Computed values

DFT (PBEsol) predicts that Cu3VSe3Te in R3m (remark: without LO-TO splitting) has a highest-frequency Γ mode without LO–TO splitting of 343 cm-1.
As measured, Na2WO4 (Fd-3m) has a highest zone-centre phonon of 925 cm⁻¹ (cubic spinel, powder, 300 K, Raman spectroscopy). DFT (PBEsol) gives cubic disodium tungstate in Fd-3m, #227 (remark: without LO-TO splitting) a highest-frequency Γ mode without LO–TO splitting of 924 cm-1.
r2SCAN+D3(BJ)-ATM gives orthorhombic CsAlSe2 in Ama2, #40 (remark: without LO-TO splitting) a highest-frequency Γ mode without LO–TO splitting of 447 cm-1.
DFT (PBEsol) gives trigonal MgLaAg2Zn2 in P-3m1, #164 (remark: without LO-TO splitting) a highest-frequency Γ mode without LO–TO splitting of 211 cm-1.
PET-OMAD-S (machine-learned potential) gives AlScIn2N4 in I4/mmm (at 8 GPa) (remark: without LO-TO splitting) a highest-frequency Γ mode without LO–TO splitting of 632 cm-1.
DFT (PBEsol) predicts that rhombohedral Sc2SbAsO6 in R3m, #160 (remark: without LO-TO splitting) has a highest-frequency Γ mode without LO–TO splitting of 744 cm-1.
DFT (PBEsol) gives InGa4PAs4 in R3m (at 3 GPa) (remark: without LO-TO splitting) a highest-frequency Γ mode without LO–TO splitting of 370 cm-1.
HSE06 hybrid DFT gives tetragonal AgLaCu in P4/nmm, #129 (remark: without LO-TO splitting) a highest-frequency Γ mode without LO–TO splitting of 125 cm-1.
DFT (PBEsol) gives rhombohedral Cd5SeTe4 in R3m, #160 (-2% biaxial strain in the (0001) plane) (remark: without LO-TO splitting) a highest-frequency Γ mode without LO–TO splitting of 187 cm-1.
DFT (PBEsol) predicts that CsKPdGe2 in P-6m2 (remark: without LO-TO splitting) has a highest-frequency Γ mode without LO–TO splitting of 382 cm-1.
DFT (PBEsol) gives YInS3 in Pnma (remark: without LO-TO splitting) a highest-frequency Γ mode without LO–TO splitting of 325 cm-1.
DFT (PBEsol) gives tetragonal magnesium boron nitride in P4/mmm, #123 (at 10 GPa) (remark: without LO-TO splitting) a highest-frequency Γ mode without LO–TO splitting of 1799 cm-1.
PET-OMat-S (machine-learned potential) predicts that monoclinic FeCo3Pt2 in P2/m, #10 (remark: without LO-TO splitting) has a highest-frequency Γ mode without LO–TO splitting of 263 cm-1.
MACE-MPA-0+D3(BJ) (machine-learned potential) gives orthorhombic fluorine in Cmce, #64 (remark: doubtful: it relaxed to a cell whose proportions differ from the given one's by over 8%; without LO-TO splitting) a highest-frequency Γ mode without LO–TO splitting of 974 cm-1.
r2SCAN meta-GGA gives cubic Mn2CoAl in F-43m, #216 (remark: doubtful: the run may have ended in a false, metastable or unconverged electronic or spin state; without LO-TO splitting) a highest-frequency Γ mode without LO–TO splitting of 338 cm-1.
DFT (PBEsol) gives monoclinic BaSr3Mg2As4 in Cm, #8 (on the lattice of BaSr3Mg2P4) (remark: without LO-TO splitting) a highest-frequency Γ mode without LO–TO splitting of 299 cm-1.
PET-MAD-S 1.6+D3(BJ) (machine-learned potential) gives rhombohedral SbInF6 in R-3, #148 (remark: without LO-TO splitting) a highest-frequency Γ mode without LO–TO splitting of 533 cm-1.
SevenNet-0 (machine-learned potential) gives tetragonal HfZr2Ni in P4/mmm, #123 (remark: without LO-TO splitting) a highest-frequency Γ mode without LO–TO splitting of 143 cm-1.
HSEsol gives tetragonal TaTi2AlB in P4/mmm, #123 (remark: without LO-TO splitting) a highest-frequency Γ mode without LO–TO splitting of 771 cm-1.
PET-MAD-S 1.6 (machine-learned potential) predicts that orthorhombic Ga5N4As in Imm2, #44 (remark: without LO-TO splitting) has a highest-frequency Γ mode without LO–TO splitting of 652 cm-1.
r2SCAN meta-GGA gives tetragonal bismuthyl bromide (remark: without LO-TO splitting) a highest-frequency Γ mode without LO–TO splitting of 476 cm-1.
DFT (PBEsol) gives antiperovskite Sr3SnO (+1.6% uniaxial strain along [001], other dimensions held) (remark: without LO-TO splitting) a highest-frequency Γ mode without LO–TO splitting of 247 cm-1.
r2SCAN+D3(BJ)-ATM gives trigonal Cs6OTe2 in P-3m1, #164 (remark: without LO-TO splitting) a highest-frequency Γ mode without LO–TO splitting of 224 cm-1.
PET-OMat-S (machine-learned potential) gives tetragonal YPd5Te in P4/mmm, #123 (remark: without LO-TO splitting) a highest-frequency Γ mode without LO–TO splitting of 184 cm-1.